| compound | space group | system | method | result | expt. |
|---|---|---|---|---|---|
| trigonal ordered In0.5Al0.5Bi | P3m1 | keeping the InGaBi2 lattice | HSE06 | computed bandgap energy 0.00 eV | - |
| trigonal Hf1 Mo2 Se6 | P-3m1 | - | rev-vdW-DF2 | density of electronic states g(E) within roughly 0.2 eV on either side of the Fermi level 0.391 states/eV per atom | - |
| monoclinic Cu1 In1 O8 W2 | C2/c | -1% isotropic strain within the (001) plane | AM05 | volume 11.5 Å3/atom | unstrained Cu1 In1 O8 W2 (C2/c): volume 11.68 Å³/atom (diffraction) |
| monoclinic Ga1 O3 Sc1 | Cm | - | PBE | volume 12.2 Å3/atom | - |